Computed values

GGA-PBEsol gives a (11-20)-oriented theta-TaN surface (4.4-Å-thick slab) a surface energy σ of 3.53 J m-2.

r²SCAN gives the point defect Cr_Mn (site 2 of 2) in MnSb2Te4 in P-1 (1 of 4 replaced) (remark: not the ground state; doubtful: it includes the strain energy of another functional's geometry) a substitution energy E_sub of 0.56 eV.

SevenNet-0 (machine-learned potential) gives Ce4B3C5 in Pmm2 a Debye characteristic temperature from elastic data of 400.5 K.

optB88-vdW gives a (110)-oriented AuZnGe surface in F-43m (6.4-Å-thick slab) a density of electronic states g(E) within roughly 0.2 eV on either side of the Fermi level of 0.324 states/eV per atom.

GGA-PBEsol predicts that Hg4Mg8TeS7Se4 in P3m1 has an enthalpy of mixing ΔH_mix from the P3m1 end members HgMg2S2Se and HgMg2Te2Se of 1.427 meV/atom and a harmonic average of the effective mass of holes over crystal directions of 0.227 m0.

HSE predicts that a (100)-oriented orthorhombic CdSnO3 surface (5.6-Å-thick slab) has a surface energy σ of 1.06 J m-2.

LDA predicts that a neutral Te vacancy (site 5 of 8) in MgCd5Hg2Te8 in Pm (32-atom cell, from the pure elements) has a formation enthalpy of 0.87 eV.

r2SCAN+SOC predicts that the point defect P_C in La5Pb3C in P63/mcm (1 of 4 replaced) has a substitution energy E_sub of -3.15 eV.

r²SCAN predicts that As substituting for Te (site 2 of 2) in Cd5SeTe4 in I-4m2 (1 in 12) has a lattice parameter a of 4.542 angstrom, a c-axis length of 32.34 angstrom, an average distance from the dopant site to its 4 nearest neighbors of 2.598 angstrom and a change in average atomic volume of -1.561 %.

B1WC gives the neutral point defect Va_P (site 4 of 8) in ordered Ga0.125Al0.875P in P3m1 (64-atom simulation cell) (remark: doubtful) a calculated widest band gap in the vicinity of the Fermi level of 0.735 eV, a M_tot per cell of 0.500 Bohr magnetons and a max. atomic spin moment m_s of 0.043 Bohr magnetons.

r²SCAN gives the point defect Hg_Zn in SrPtCuZn in R3m (1 of 8 replaced) a substitution energy E_sub of 0.63 eV.

HSE predicts that a neutral Au-on-K antisite in K2AuSb in Cmcm (32-atom cell) has a calculated widest band gap in the vicinity of the Fermi level of 1.490 eV and a calculated energy gap between occupied and unoccupied states of 1.490 eV.

GFN1-xTB (tight binding) predicts that SnSi6C7 in R3 has a Hill-averaged shear modulus G_H of 125.2 GPa, a modulus of elasticity (Hill average) of 309.6 GPa, an elastic constant C11 of 387.0 GPa and an elastic constant C12 of 111.5 GPa.

LDA predicts that a thin (100)-oriented layer of K2CdGeSe4 (thickness t ≈ 8 Å (ordered-cell indices), S substitution at the outermost Se sites) has a calculated smallest direct gap of 1.655 eV.

PET-OMat-S (machine-learned potential) gives VRh2Ga in P4/mmm a lowest zone-centre optic mode frequency (negative when imaginary) of 107.8 cm^-1.

PBEsol+DMFT gives a (100)-oriented ScFeC2 surface in P4/nmm (6.6-Å-thick slab) a maximum PM-phase persistent d-shell moment of 2.346 Bohr magnetons and a largest instantaneous d-electron local moment of 2.609 Bohr magnetons.

GGA-PBEsol gives a neutral Mg-on-Y antisite in Mg3Y3IrCuZn in P3 (27-atom cell) a density of electronic states g(E) within roughly 0.4 eV on either side of the Fermi level of 0.718 states/eV per atom.

GGA-PBEsol gives a (100)-oriented Mn3Ni surface in I4/mmm (7.0-Å-thick slab) (remark: doubtful) a magnetization M of 0.67 μB/atom.

HSE gives Ge substituting for In (site 2 of 3) in In3B3P5As in P3m1 (1 in 9) (remark: doubtful: it includes the strain energy of another functional's geometry) a substitution energy E_sub of 0.55 eV.

r2SCAN+rVV10 predicts that the (100) surface of LaCo2AsN in Cmcm (7.5 Å film) has a calculated E_gap of 0.00 eV. Experimentally, bulk LaCo2AsN (Cmcm) has a band gap of 0 eV (metallic, no gap).

optB86b-vdW predicts that a neutral Se vacancy (site 1 of 4) in Pt4S3Se4Te in Cm (24-atom cell, from the pure elements) (remark: doubtful: it includes the strain energy of another functional's geometry) has a formation enthalpy of 1.40 eV.

LDA gives a (100)-oriented YVGe surface in P4/nmm (9.6-Å-thick slab) a magnetization M of 0.00 μB/atom.

vdW-DF-C09 gives the neutral point defect H_i in TaRh2Ni in P4/mmm (32-atom supercell, referenced to the pure elements) (remark: doubtful: it includes the strain energy of another functional's geometry) a formation enthalpy of -0.31 eV.

HISS predicts that a sheet of InSbSe3 in Cmc21 (1 layer) has a calculated smallest direct gap of 1.723 eV and a harmonic average of the effective mass of holes over crystal directions of 0.319 m0. In experiments on bulk InSbSe3 (Pnma), the band gap is 0.92 eV (optical measurement).